Simulation summary

| compound | symmetry | case | lab value | method | remark | result |
|---|---|---|---|---|---|---|
| orthorhombic Ag2Ba3Dy2O5Te2 | #63 | - | - | r2SCAN+rVV10 | - | volume 21 Å³ per atom |
| chalcopyrite zinc silicon diphosphide | #122 | - | smallest direct gap 2.96 eV (300 K, electroreflectance) | r2SCAN meta-GGA | - | calculated least direct gap 1.56 eV |
| InAs | R3m | temperature: 300, grain: 50 | InAs (zincblende, F-43m): thermal conductivity 0.27 W/(cm K) | r2SCAN+rVV10 | - | lattice thermal conductivity along c at 300 K by the Boltzmann equation in r2SCAN 22.44 W/(m K); share of the lattice thermal conductivity in r2SCAN with dispersion forces at 300 K that is left in grains of 50 nm 23 % |
| 2H-MoS2 | P63/mmc | carriers: electrons | - | PBEsol, with HSE06's band energies | - | electron mobility from full matrix elements, along the best axis 150 cm²/(V s); electron mobility in the basal plane, where the crystal is tetragonal, trigonal or hexagonal 150 cm²/(V s); electron mobility along c, where the crystal is tetragonal, trigonal or hexagonal 27 cm²/(V s); weighted electron mobility, the mobility times the density-of-states mass to the power 3/2 580 cm²/(V s); momentum relaxation time of electrons 43 fs; size of the Seebeck coefficient with 10¹⁸ electrons per cm³, by that model 570 μV/K |
| hexagonal C2Hf2PSbTa2 | #187 | - | - | DFT (PBEsol) | - | density 12.43 g/cm³; energy above competing phases 38 meV/atom; states at Fermi level 0.428 per eV per atom |
| tetragonal Al2As4GeZn | #121 | temperature: 300 | - | r2SCAN meta-GGA | - | lattice thermal conductivity in its best direction at 300 K by the Boltzmann equation in r2SCAN 29.48 W/(m K); mean lattice thermal conductivity with one isotope of each element at 300 K by the Boltzmann equation in r2SCAN 30.35 W/(m K); share of the heat-carrying phonons' scattering that is by four-phonon collisions at 300 K by the Boltzmann equation in r2SCAN 9.7 %; free path beyond which half of the heat is carried at 300 K by the Boltzmann equation in r2SCAN 339.3 nm; lattice thermal conductivity along a at 300 K by the Boltzmann equation in r2SCAN 29.48 W/(m K); lattice thermal conductivity along b at 300 K by the Boltzmann equation in r2SCAN 29.48 W/(m K) |
| BeInAsTe | R3m | - | - | HSE06 hybrid DFT | - | calculated least direct gap 1.63 eV |
| tetragonal Zn3As2 (trizinc diarsenide) | #142 | - | Zn3As2 (phase not stated): Young's modulus 54 GPa (polycrystal, ultrasonic wave velocities) | r2SCAN+rVV10 | - | shear modulus 32 GPa; Young's modulus 83 GPa |
| rhombohedral Hf2Mg3N4 | #166 | - | - | r2SCAN, for the best-conducting or the mean polarisation | above a zero of ε1 at 1.91 eV that is too damped to count | energy of the lowest plasmon for the best-conducting or the mean polarisation 16.27 eV |
| Cs3In5Cl12 | Im-3m | (211) surface | - | r2SCAN+rVV10 | - | work function 3.8 eV |
| rhombohedral NO6Sc7 | #148 | - | - | r2SCAN meta-GGA | - | density 4.55 g/cm³; energy above competing phases 55 meV/atom; states at Fermi level 0.35 per eV per atom |
| tetradymite-type Sb2SeTe2 | - | - | band gap 0.34 eV (296 K, optical transmission) | HSE06 hybrid DFT | without spin-orbit coupling | calculated band gap 0.4 eV |